Simulation summary

DD-PBE0 gives BaGa2Te4 (Cccm) (on the lattice of SrGa2Te4) a calculated bandgap of 1.15 eV.
DD-r2SCANH predicts that Ba5P4 (Cmce, #64) has a calculated bandgap of 1.77 eV.
GW (G0W0 from r2SCAN) predicts that Na2InSbI6 (R3, #146) has a calculated bandgap of 2.25 eV.
HSE06 hybrid DFT gives SrIn4AgPd2 (Immm, #71) a calculated bandgap of 0.00 eV.
TPSS predicts that Sc2TiNbO7 (Cm, #8) (remark: doubtful: a missing or small moment may come from starting with too little spin, or none) has a calculated bandgap of 0.00 eV.
HSE06 hybrid DFT gives ordered Ga0.25Al0.75As (P-4m2, #115) a calculated bandgap of 2.10 eV. In experiments on Ga0.25Al0.75As (alloy, F-43m), the band gap is 2.0 eV (300 K, indirect, Schottky barrier photoresponse).
HSE06 hybrid DFT gives CoNi2Pd (R-3m, #166) a calculated bandgap of 0.00 eV.
optPBE-vdW gives CoAl2 (I4/mmm) a calculated bandgap of 0.00 eV.
HSE06 hybrid DFT predicts that V4WAl (P4/mmm, #123) has a calculated bandgap of 0.00 eV.
HSE06 hybrid DFT gives In3Al2P3As2 (Imm2, #44) a calculated bandgap of 1.58 eV.
HSE06 hybrid DFT gives InBNP (R3m, #160) (at 15 GPa) a calculated bandgap of 1.16 eV.
HSE06 hybrid DFT gives CdTa2O6 (C2/m, #12) a calculated bandgap of 5.45 eV.
r2SCAN meta-GGA gives In2ScAl2N5 (R3m, #160) (on the lattice of In2GaAl2N5) a calculated bandgap of 1.66 eV.
evGW0@r2SCAN gives Hf2H4SeS3 (Cm, #8) a calculated bandgap of 2.36 eV.
HSE06 hybrid DFT gives Ba2AgAuSb2 (P-6m2, #187) a calculated bandgap of 0.00 eV.
DD-RSH-CAM predicts that FrCdCl3 (Pm-3m, #221) (+2.25% shear strain between [110] and [001]) has a calculated bandgap of 4.78 eV.
TPSSh gives AuIrSe2 (R-3m) (on the lattice of AuIrS2) a calculated bandgap of 1.46 eV.
GFN1-xTB (tight binding) predicts that W3MoS5Se3 (P3m1) (+1.6% uniaxial strain along [11-20], other dimensions held) (remark: doubtful: it relaxed to a cell whose proportions differ from the given one's by over 8%) has a calculated bandgap of 0.79 eV.
DD-r2SCANH predicts that Mg4SnGe3N8 (P1, #1) has a calculated bandgap of 4.21 eV.
DFT-LDA predicts that Sc2Pd3Pt (R-3m, #166) has a calculated bandgap of 0.00 eV.
HSEsol gives Mg2HgZn3O6 (P3m1, #156) a calculated bandgap of 1.17 eV.
HISS predicts that CdY2Ag (P4/mmm) (-1.2% biaxial strain in the (001) plane) has a calculated bandgap of 0.00 eV.
DD-r2SCANH gives Sc2PbTiO6 (R3) (+3.6% biaxial strain in the (0001) plane, other dimensions held) a calculated bandgap of 4.19 eV.
rSCAN predicts that Bi2S3 (R-3c, #167) (+1.6% uniaxial strain along [0001]) has a calculated bandgap of 1.18 eV. In experiments on unstrained Bi2S3 (Pnma), the band gap is 1.3 eV (direct).
SOGGA predicts that GaB3N2P2 (Imm2, #44) has a calculated bandgap of 0.93 eV.
MS0 predicts that BaSrCuO2Se (I4/mmm, #139) (+1.5% biaxial strain in the (001) plane, other dimensions held) has a calculated bandgap of 0.00 eV.
HSE06+D3 predicts that P (R-3m, #166) (at 4 GPa) has a calculated bandgap of 1.56 eV. Experiment gives P (orthorhombic black phosphorus (A17), Cmce) at ambient pressure a band gap of 0.35 eV.
TM gives ordered In0.75Al0.25Bi (P-43m, #215) a calculated bandgap of 0.00 eV.
HSE06 hybrid DFT gives Ba3Mg3AsN2H3 (R3, #146) a calculated bandgap of 2.10 eV.
MS-B86bl gives CaZr2SeO8 (Cmmm, #65) (on the lattice of CaZr2TeO8) a calculated bandgap of 0.88 eV.
HSE06 hybrid DFT gives In3Al2P4Sb (Imm2, #44) (on the lattice of In3Al2As4Sb) a calculated bandgap of 0.76 eV.
HSE06 hybrid DFT predicts that AlN (F-43m, #216) (+1.12% shear strain between [110] and [001]) has a calculated bandgap of 4.58 eV. When unstrained AlN (zincblende, F-43m) is measured, the band gap is 5.4 eV (0 K).